formula	symmetry	case	method	remark	result	experiment
Ge$_5$Si$_3$	No. 156	+0.5% axial strain in the [11$\bar{2}$0] direction	GFN1-xTB (tight binding)	-	energy relative to the unstrained cell 0.191 meV/atom; uniaxial stress, positive in tension 0.512 GPa	-
TiC	No. 225	using the ZrC cell parameters	PBEsol	-	calculated band gap 0.00 eV	-
AlGaNP	No. 25	-	PBE	without LO-TO splitting	highest zone-center phonon frequency 551 cm-1	-
cubic LaAlO3	Pm-3m	+2% biaxial strain in the (111) plane, other dimensions held	PBEsol	doubtful	hole mass (harmonic mean over directions) 0.912 m_e	-
Co$_5$RuTaTi	No. 25	-	r²SCAN	-	lattice constant a 3.623 Å; lattice constant b 3.629 Å; lattice constant c 7.252 Å; density 10.88 g/cm³; mean distance to the nearest neighbour 2.530 Å; shortest distance from Ti to its first shell of neighbours 2.506 Å	-
Cu$_2$SSe	No. 156	-	r²SCAN	doubtful: it includes the strain energy of another functional's geometry	formation energy -0.22 eV/atom	-
In$_3$As$_2$Sb	No. 8	-	PET-OMAD-S (machine-learned potential)	-	volume 30.3 Å³/atom	-
MoKO$_4$	No. 88	-	AM05	doubtful	density of states within about 0.4 eV of the Fermi level 0.814 states/eV per atom	-
CdCaGeP$_2$	No. 186	-2% axial strain in the [11$\bar{2}$0] direction	SevenNet-l3i5 (machine-learned potential)	-	lowest optical phonon at the zone centre (negative if imaginary) 21.58 cm⁻¹	-
B2 MoTa	-	+1.5% biaxial strain parallel to (111)	vdW-DF-cx	-	lowest optical phonon at the zone centre (negative if imaginary) 222.2 cm⁻¹	-
Zn2SeTe	R3m	-	GW (G₀W₀@PBE)	-	calculated smallest direct gap 1.452 eV	ZnSe0.5Te0.5 (alloy, F-43m): band gap = 2.3 eV
ZnKP	No. 194	-1% biaxial strain parallel to (0001)	PBE+D4	without LO-TO splitting	highest zone-center phonon frequency 359 cm-1	-
rhombohedral Sb$_2$Se$_3$	-	-	PBE+D3	without LO-TO splitting	highest zone-center phonon frequency 206 cm-1	Sb2Se3 (Pnma): highest zone-centre phonon = 213 cm⁻¹ (at 300 K, by Raman spectroscopy, on a single crystal)
ZnCdI$_4$	-	2D sheet	rev-vdW-DF2	-	calculated smallest direct gap 2.161 eV	-
Ge2ZrSnO6	I4mm	at 6 GPa	PBEsol	-	calculated band gap 1.50 eV	-
Pt$_6$Si$_2$Ge	No. 174	under +5.4% shear between [0001] and [11$\bar{2}$0]	PBEsol	-	calculated band gap 0.00 eV	-